Calculations on Co4CuNi3 (Pmmm) (+1.5% uniaxial strain along [010]) with LDA yield a lattice constant a of 3.382 Å, a lattice constant b of 3.565 Å, a lattice constant c of 6.770 Å, a density of 9.668 g/cm³, a mean distance to the nearest neighbour of 2.385 Å and a shortest distance from Co to its first shell of neighbours of 2.382 Å. With LDA, we obtain for AlAs4Ga3 (Cm) (-4.5% biaxial strain in the (010) plane) a calculated smallest direct gap of 0.282 eV. Experimentally, Ga0.75Al0.25As (alloy, F-43m) has a band gap of 1.81 eV (film, 300 K, direct, reflectivity). Calculations on CNi6Si2 (P-62m) with PET-OMat-S (machine-learned potential) yield a bulk modulus of 218 GPa. With LDA, we obtain for Li2O6SbV (R-3) an energy of formation of -2.23 eV/atom. With WC, we obtain for Sc2AlN3 (I4/mmm) a volume of 10.4 Å³/atom. With PET-OMAD-S (machine-learned potential), we obtain for Au4NaSb2 (R-3m) an energy of formation of -0.09 eV/atom. Calculations on AlV2O4 (Fd-3m) (started as Fd-3m) with r2SCAN+rVV10 yield a density of states within about 0.4 eV of the Fermi level of 0.430 states/eV per atom, a spin polarisation near the Fermi level of 99.28 % and a largest spin moment on one atom of 2.243 μB. Calculations on AlTi3 (Fm-3m) with LDA yield a density of states within about 0.2 eV of the Fermi level of 1.627 states/eV per atom, a mean Fermi velocity of 1.899 10⁵ m/s, a spin polarisation near the Fermi level of 3.99 %, a shear modulus (Hill average) of 19.76 GPa, a Young's modulus (Hill average) of 56.29 GPa and an elastic constant C11 of 128.1 GPa. Measurements on AlTi3 (P63/mmc) find a shear modulus of 59 GPa and a Young's modulus of 145 GPa (polycrystal, 298 K, stoichiometric binary). Calculations on wurtzite MgTe (P63mc) (-1.5% biaxial strain in the (10-10) plane) with GW (G0W0 from PBEsol) yield a calculated band gap of 3.50 eV. As measured, unstrained MgTe (β, wurtzite, P63mc) has a band gap of 3.49 eV (direct). With MACE-MPA-0 (machine-learned potential), we obtain for H4HfZr (C2/m) (remark: doubtful: it relaxed to a cell whose proportions differ from the given one's by over 8%) a bulk modulus of 167 GPa. With PBE+D3, we obtain for O2PbSn (P4mm) (-1% uniaxial strain along [001]) a volume of 19.6 Å³/atom. Calculations on Cd6S2Se3Te (P3m1) with Stillinger-Weber (force field) yield a volume of 27.6 Å³/atom. With PBE+D4, we obtain for Cd3Se2Te2Zn (Pm) (-1.5% biaxial strain in the (001) plane) a mean electron mass of 0.06 m_e. With PBEsol+D3, we obtain for orthorhombic S2Si an energy of formation of -0.83 eV/atom. Measurements on it find a formation enthalpy of -250.6 kJ/mol (298 K). Calculations on Sn (I-43d) with LDA yield a density of states within about 0.2 eV of the Fermi level of 0.566 states/eV per atom. Calculations on CuAlTi2O6 (R3) (-1.5% biaxial strain in the (0001) plane) with rev-vdW-DF2 (remark: doubtful) yield a mean electron mass of 2.89 m_e. Calculations on In4Ga4Se6TeS (Amm2) (-1% uniaxial strain along [010]) with PBE yield a volume of 27.0 Å³/atom. With PET-OMat-S (machine-learned potential), we obtain for FeMnPd3Pt3 (Amm2) a bulk modulus of 173 GPa. Calculations on wurtzite SiGe (P63mc) (+2.4% biaxial strain in the (11-20) plane) with Tersoff (force field) yield an energy relative to the unstrained cell of 13.60 meV/atom and a mean in-plane stress, positive in tension of 4.109 GPa. With rVV10, we obtain for Ge2InSbTe5 (P3m1) (+0.8% uniaxial strain along [1-100]) a density of states within about 0.2 eV of the Fermi level of 0.342 states/eV per atom, an energy relative to the unstrained cell of 0.267 meV/atom and a uniaxial stress, positive in tension of 0.353 GPa. With PBEsol, we obtain for wurtzite-derived beta-CuGaO2 (-1% biaxial strain in the (100) plane) an energy relative to the unstrained cell of 1.408 meV/atom and a mean in-plane stress, positive in tension of -1.951 GPa. Calculations on an atomically thin sheet of GaIn3SSe3 (-1.5% biaxial strain in its plane) with PBEsol (remark: doubtful) yield an electron affinity of 4.28 eV. Calculations on CdZnSeTe (Pmm2) with PET-MAD-S 1.6 (machine-learned potential) yield a lowest optical phonon at the zone centre (negative if imaginary) of 50.14 cm⁻¹. Calculations on Li2BiSbO6 (P4/m) (at 3 GPa) with PET-MAD-S 1.6 (machine-learned potential) yield a volume of 11.7 Å³/atom.